First-principles data

ZrCoH₃ (zirconium cobalt trihydride) (No. 63), (010) surface plane, t_film = 15.4 Å | PBEsol | z_max − z_min of the slab's atomic positions: 14.35 Å | closest atom–atom distance: 1.550 Å
YN (yttrium(III) nitride), (001) surface slab, ~7 Å thick, outermost Y replaced by Sc | PBEsol | mean nearest-neighbor separation: 2.236 Å | height difference Δz between the highest and lowest atoms: 4.540 Å | distance from a substituent to the closest unsubstituted atom of the slab: 2.202 Å
Al2AsP (P-4m2) | LDA | computed largest Eg near the Fermi energy: 1.099 eV | computed occupied-unoccupied gap: 1.099 eV
NbRu₂Al (No. 123) | PBE | bulk modulus K: 222 GPa
MnFeSeTe (No. 25) | PBE+D3(BJ) | mean atomic volume: 19 Å³ per atom
Si₃C(112̄0) slab (No. 160), t_film = 16.5 Å | PBEsol | mean nearest-neighbor separation: 2.002 Å | z_max − z_min of the slab's atomic positions: 16.56 Å | closest atom–atom distance: 1.821 Å
ordered Mg₀.₅Zn₀.₅O(010) slab (No. 12), t_film = 7.5 Å | vdW-DF-cx | computed bandgap energy: 0.9 eV; vs measured: Mg0.5Zn0.5O (alloy, P63mc): band gap = 4.5 eV (film)
TiWO₅ (No. 25) | PBE | ΔHf: -2.4 eV/atom
Mo₃Se₄ (No. 166), two-dimensional (2D) nanosheet, 2-layer stack | PBE+D3(BJ) | work function φ: 4.7 eV
Au₄NI(100) slab (No. 119), t_film = 3.6 Å | PBEsol | electron affinity: 4.4 eV
LiMg₂Pt(110) slab (No. 225), t_film = 9.0 Å | WC (remark: doubtful: it includes the strain energy of another functional's geometry) | specific surface energy: 1.1 J/m^2
Y₂BiO₂(100) slab (No. 139), t_film = 9.7 Å | PBE | mean nearest-neighbor separation: 2.402 Å | z_max − z_min of the slab's atomic positions: 7.921 Å | closest atom–atom distance: 2.099 Å
CaPd2As2 (I4/mmm), (100) surface, 4.3 Å film | r²SCAN | density of states within about 0.2 eV of the Fermi energy: 0.405 states/eV per atom
BaCd₃O₄ (No. 221) | PBE | ρ_calc: 6.954 g cm⁻³ | mean nearest-neighbor separation: 2.524 Å | a: 5.048 Å | mean bond length at the Ba site for 6-fold coordination: 2.524 Å | mean bond length at the Cd site for 6-fold coordination: 2.524 Å
GaAl₅N₆, (101̄0) surface slab, ~9 Å thick ({11-20} of the parent hexagonal lattice), outermost Al replaced by Sc | HSE06 | computed smallest valence-to-conduction band gap at the same k-point: 2.923 eV
1T-HfS2 (P-3m1), sheet, 1 layer | PBE+rVV10L | electron affinity: 5.1 eV
Cs₄BaBr₆ (No. 167) | r²SCAN (remark: doubtful: it includes the strain energy of another functional's geometry) | ΔHf: -2.3 eV/atom
FeNiSi2 (Pmn21), (010) surface, 5.3 Å film | LDA (remark: doubtful) | density of states within about 0.2 eV of the Fermi energy: 1.397 states/eV per atom
HfNbAlC (P-3m1), neutral Al vacancy, 32-atom cell | r2SCAN+SOC | density of states within about 0.4 eV of the Fermi energy: 0.416 states/eV per atom
Al₃Sb₂P(100) slab (No. 36), t_film = 12.5 Å | HSE06 | electron affinity: 3.7 eV
In₃AsSb₂(112̄0) slab (No. 156), t_film = 9.0 Å | revPBE | ionisation energy: 4.4 eV
CsTlSnF6 (P3m1) | r²SCAN (remark: doubtful) | directionally averaged hole effective mass (harmonic mean): 3.081 m_e
gray antimony (Sb), point defect Sn_Sb, +1.5% biaxial strain in the (0001) plane, 1/32 doping | PBE | density of states within about 0.4 eV of the Fermi energy: 0.274 states/eV per atom
hcp metallic silver(112̄0) slab (No. 194), t_film = 7.2 Å | BLYP | density of states within about 0.2 eV of the Fermi energy: 0.279 states/eV per atom
2H-stannic sulfide, two-dimensional (2D) nanosheet, 2-layer stack | vdW-DF-cx | ionisation energy: 6.8 eV; vs measured: SnS2 (P-3m1): ionisation energy = 6.44 eV (single crystal, 300 K, slight surface contamination, possible band bending, XPS)
MnB2 (P6/mmm), V substituting for Mn, 1 in 8 | PBEsol | a: 2.986 Å | c-axis length: 2.902 Å | ⟨d⟩ from the doped site to its 12 NNs: 2.257 Å | lattice volume change on a per-atom basis: 0.463 %
PtVSi(101̄0) slab (No. 194), t_film = 14.6 Å | PBEsol | density of states within about 0.2 eV of the Fermi energy: 0.932 states/eV per atom | largest single-site spin moment (m_max): 0.000 μ_B
sphalerite-type cadmium(II) telluride(110) slab, t_film = 11.3 Å | HSE06@PBE | computed smallest valence-to-conduction band gap at the same k-point: 2.095 eV; vs measured: bulk CdTe (β, F-43m): band gap = 1.44 eV (300 K)
Ir₂SbAsS₂(001) slab (No. 4), t_film = 17.7 Å | PBE0@PBE | computed bandgap energy: 1.7 eV
In2Te5 (Cmc21), sheet, 1 layer | HSE06@PBE | computed bandgap energy: 1.6 eV
HfWCo (Fmmm), (110) surface, 8.5 Å film | BLYP | work function φ: 3.4 eV
AgGaO₂ (silver gallate) (No. 156), (112̄0) surface plane, t_film = 7.7 Å | LDA | electron affinity: 5.4 eV